Computed values

[r²SCAN] Ba2SnTiO6 (space group Fm-3m, No. 225): ΔHf = -2.98 eV/atom
[PET-MAD-S 1.6 (machine-learned potential)] Sr2CoVO6 (space group Fm-3m, No. 225): volume = 10.9 Å³ per atom
[PBEsol] L12 FePt3 (space group Pm-3m, No. 221), under an applied pressure of 10 GPa (remark: not the ground state): magnetic moment per atom = 1.06 μB/atom; vs lab value: Fe0.25Pt0.75 (alloy, Fm-3m) at ambient pressure: saturation moment per atom 0.94 μB (4.2 K, magnetization)
[r²SCAN+rVV10] KMnCl3 (space group Pm-3m) (remark: doubtful): conduction-band effective mass = 2.85 m₀
[evGW0@r²SCAN] InAl3NAs3 (space group Pmm2, No. 25): calculated minimum direct band gap = 1.149 eV
[PBEsol] CaMgTi4O10 (space group Amm2, No. 38), +1% uniaxial strain parallel to [001]: harmonic average of the effective mass of holes over crystal directions = 2.182 m₀, strain energy = 0.418 meV per atom, axial stress under uniaxial loading (tensile positive) = 0.965 GPa
[WC] ErAgIn (space group P-62m, No. 189): magnetic moment per atom = 0.84 μB/atom
[r²SCAN+D4] CH6N4O4 (space group P21/c), at 2 GPa: calculated VBM–CBM gap = 2.57 eV
[PBEsol] Mn2FeAl3 (space group P4/mmm, No. 123), (001) biaxial strain, ε = -2%: volume = 12.0 Å³ per atom
[r²SCAN+SOC] HfNi6Ge6 (space group P6/mmm, No. 191): DOS within ~0.4 eV of EF = 0.548 states/eV per atom
[r²SCAN] Sc2PdZn (space group Fm-3m, No. 225) (remark: doubtful: differences from other cells or methods may come from unequal k-meshes, smearings or other settings; without LO-TO splitting): highest phonon wavenumber at q = 0 (without LO–TO splitting) = 231 1/cm
[r²SCAN] CrAu5 (space group C2/m), -2% uniaxial strain along [001]: magnetic moment per atom = 0.00 μB/atom
[HSE06] Ta3MoN2 (space group P-3m1, No. 164), P-3m1 configuration, 12% heteroatomic pairs: DOS within ~0.4 eV of EF = 0.423 states/eV per atom
[HSE06+D3] zirconium disulphide (space group P6_3mc, No. 186), (0001) biaxial strain, ε = +1%: volume = 23.8 Å³ per atom
[PBEsol] W2IrPt (space group Pmmm, No. 47) (remark: without LO-TO splitting): highest phonon wavenumber at q = 0 (without LO–TO splitting) = 202 1/cm
[MGGAC] HfTaRu2O8 (space group C2/m): magnetic moment per atom = 0.25 μB/atom
[r²SCAN+SOC] HfMoW2Si4 (space group Pmmm, No. 47): DOS within ~0.2 eV of EF = 0.531 states/eV per atom
[MEAM (force field)] B2 CuZr, +4.5% [111] uniaxial strain, lateral dimensions fixed (remark: without LO-TO splitting): highest phonon wavenumber at q = 0 (without LO–TO splitting) = 180 1/cm
[OFR2] AgScSe2 (space group P4_2/m, No. 84): volume = 29.5 Å³ per atom
[r²SCAN] V2Se3 (space group P-31c): ΔHf = -0.97 eV/atom
[Stillinger-Weber (force field)] Zn3SeTe2 (space group C222), -0.75% biaxial strain in the (001) plane (remark: doubtful: it relaxed to a cell whose proportions differ from the given one's by over 8%): strain energy = 0.707 meV per atom, avg. in-plane stress (+ = tension) = -0.620 GPa
[PET-OMat-S (machine-learned potential)] HoKSe2 (space group R-3m, No. 166) (remark: without LO-TO splitting): highest phonon wavenumber at q = 0 (without LO–TO splitting) = 172 1/cm
[r²SCAN] Nb6MnMg (space group Pm-3, No. 200), at the lattice parameters of Nb6MnAl: average distance from each atom to its closest neighbor = 2.563 Å, Mg-site bond length averaged over the 12 nearest neighbours = 2.884 Å
[r²SCAN] ordered Ge0.9Sn0.1 (space group I-4, No. 82), (001) biaxial strain, ε = +0.8%: out-of-plane strain ε⊥ for the (001) orientation = -0.574 %